First-principles data

Within r2SCAN, hexagonal CuS (remark: has imaginary modes) is found to have a highest phonon frequency of 451 cm-1.

Within r²SCAN+rVV10, rhombohedral InAg₄Y₃S₈ [R3̄m] (remark: may be too low, without LO-TO splitting) is found to have a highest phonon frequency of 312 cm-1.

orthorhombic C₈H₁₂MnN₂O₄S [Pmc2₁] was studied in r²SCAN+rVV10, where its highest phonon frequency equals 3506 cm-1 and its highest longitudinal phonon frequency at gamma equals 3506 cm-1.

Within r2SCAN, monoclinic FeZr₃ [C2/m] is found to have a highest phonon frequency of 216 cm-1, a mean phonon frequency of 139 cm-1, a Debye temperature of the mean phonon frequency of 266 K, a widest phonon gap of 0 cm-1, a zero point energy of 25.8 meV/atom and an isochoric specific heat at 298 K of 0.291 J/(g K).

Within r2SCAN, Ba3Ge2B6O16 [P-1] is found to have a highest phonon frequency of 1439 cm-1, a highest longitudinal phonon frequency at gamma of 1429 cm-1, a mean phonon frequency of 533 cm-1, a Debye temperature of the mean phonon frequency of 1022 K, a widest phonon gap of 102 cm-1 and a zero point energy of 99.1 meV/atom.

monoclinic ZnBa₂SbP [P2₁/m] was studied in r²SCAN+rVV10, where its highest phonon frequency equals 370 cm-1, its highest longitudinal phonon frequency at gamma equals 370 cm-1, its mean phonon frequency equals 123 cm-1, its Debye temperature of the mean phonon frequency equals 237 K, its widest phonon gap equals 105 cm-1 and its zero point energy equals 22.9 meV/atom.

orthorhombic GeTeSe [Immm] was studied in r²SCAN+rVV10, where its highest phonon frequency equals 287 cm-1, its mean phonon frequency equals 133 cm-1, its Debye temperature of the mean phonon frequency equals 255 K, its widest phonon gap equals 37 cm-1, its zero point energy equals 24.7 meV/atom and its isochoric specific heat at 298 K equals 0.256 J/(g K).

monoclinic GeSe₂O₆ [P2₁/c] was studied in r2SCAN, where its highest phonon frequency equals 856 cm-1, its mean phonon frequency equals 405 cm-1, its Debye temperature of the mean phonon frequency equals 777 K, its widest phonon gap equals 65 cm-1, its zero point energy equals 75.4 meV/atom and its isochoric specific heat at 298 K equals 0.493 J/(g K).

Within r2SCAN, orthorhombic ZnHgS₂ [Pmn2₁] is found to have a highest phonon frequency of 326 cm-1 and a highest longitudinal phonon frequency at gamma of 326 cm-1.

Within r2SCAN, orthorhombic In₂CuCa [Cmcm] is found to have a highest phonon frequency of 193 cm-1, a mean phonon frequency of 122 cm-1, a Debye temperature of the mean phonon frequency of 234 K, a widest phonon gap of 0 cm-1, a zero point energy of 22.7 meV/atom and an isochoric specific heat at 298 K of 0.290 J/(g K).

Within r2SCAN, tetragonal TaLaO₄ [I4₁/a] is found to have a highest phonon frequency of 835 cm-1.

Within r2SCAN, rhombohedral Ga₅Ba₆O [R3̄c] is found to have a highest phonon frequency of 221 cm-1, a mean phonon frequency of 102 cm-1, a Debye temperature of the mean phonon frequency of 196 K, a widest phonon gap of 28 cm-1, a zero point energy of 19.0 meV/atom and an isochoric specific heat at 298 K of 0.246 J/(g K).

monoclinic CrLaO₄F [C2/m] was studied in r2SCAN, where its highest phonon frequency equals 1059 cm-1, its highest longitudinal phonon frequency at gamma equals 1059 cm-1, its mean phonon frequency equals 358 cm-1, its Debye temperature of the mean phonon frequency equals 687 K, its widest phonon gap equals 350 cm-1 and its zero point energy equals 66.6 meV/atom.

In experiments on NiSi (Pnma), the Debye temperature is 497 K (single crystal, calorimetric, T^3 term of the low-temperature specific heat). CsCl-type NiSi was studied in r2SCAN, where its highest phonon frequency equals 376 cm-1, its mean phonon frequency equals 208 cm-1, its Debye temperature of the mean phonon frequency equals 400 K, its widest phonon gap equals 62 cm-1, its zero point energy equals 38.7 meV/atom and its isochoric specific heat at 298 K equals 0.522 J/(g K).

Within r2SCAN, KTeF5 [Pbcm] is found to have a highest phonon frequency of 630 cm-1 and a highest longitudinal phonon frequency at gamma of 630 cm-1.

Within r2SCAN, rhombohedral Tl₂TiI₆O₁₈ [R3̄] is found to have a highest phonon frequency of 848 cm-1, a mean phonon frequency of 321 cm-1, a Debye temperature of the mean phonon frequency of 616 K, a widest phonon gap of 126 cm-1, a zero point energy of 59.8 meV/atom and an isochoric specific heat at 298 K of 0.352 J/(g K).

Within r2SCAN, rhombohedral InLaPO [R3̄m] is found to have a highest phonon frequency of 521 cm-1, a highest longitudinal phonon frequency at gamma of 521 cm-1, a mean phonon frequency of 211 cm-1, a Debye temperature of the mean phonon frequency of 405 K, a widest phonon gap of 27 cm-1 and a zero point energy of 39.3 meV/atom.

Within r2SCAN, rhombohedral Ag₂ZnC₂O₆ [R3̄] is found to have a highest phonon frequency of 1514 cm-1, a highest longitudinal phonon frequency at gamma of 1514 cm-1, a mean phonon frequency of 477 cm-1, a Debye temperature of the mean phonon frequency of 916 K, a widest phonon gap of 344 cm-1 and a zero point energy of 88.8 meV/atom.

Within r²SCAN+rVV10, orthorhombic HfSr₂S₄ [Pbam] is found to have a highest phonon frequency of 344 cm-1, a highest longitudinal phonon frequency at gamma of 344 cm-1, a mean phonon frequency of 184 cm-1, a Debye temperature of the mean phonon frequency of 352 K, a widest phonon gap of 0 cm-1 and a zero point energy of 34.2 meV/atom.

Within r2SCAN, tetragonal NiCoNb₄ [I422] is found to have a highest phonon frequency of 317 cm-1, a mean phonon frequency of 177 cm-1, a Debye temperature of the mean phonon frequency of 340 K, a widest phonon gap of 0 cm-1, a zero point energy of 32.9 meV/atom and an isochoric specific heat at 298 K of 0.286 J/(g K).

SrV2O6 [Pnma] was studied in r2SCAN, where its highest phonon frequency equals 1058 cm-1, its mean phonon frequency equals 392 cm-1, its Debye temperature of the mean phonon frequency equals 753 K, its widest phonon gap equals 58 cm-1, its zero point energy equals 73.0 meV/atom and its isochoric specific heat at 298 K equals 0.578 J/(g K).

Within r2SCAN, rhombohedral Y₆SbO₁₂ [R3̄] (remark: may be too low, without LO-TO splitting) is found to have a highest phonon frequency of 690 cm-1.

SrPdSn3 [I4mm] was studied in r2SCAN, where its highest phonon frequency equals 192 cm-1, its mean phonon frequency equals 105 cm-1, its Debye temperature of the mean phonon frequency equals 201 K, its widest phonon gap equals 9 cm-1, its zero point energy equals 19.4 meV/atom and its isochoric specific heat at 298 K equals 0.221 J/(g K).

When RhCrAs (P-62m) is measured, the Debye temperature is 232 K (single crystal, calorimetric, T^3 term of the low-temperature heat capacity). Within r2SCAN, hexagonal RhCrAs [P6̄2m] is found to have a highest phonon frequency of 288 cm-1, a mean phonon frequency of 170 cm-1, a Debye temperature of the mean phonon frequency of 325 K, a widest phonon gap of 6 cm-1, a zero point energy of 31.6 meV/atom and an isochoric specific heat at 298 K of 0.306 J/(g K).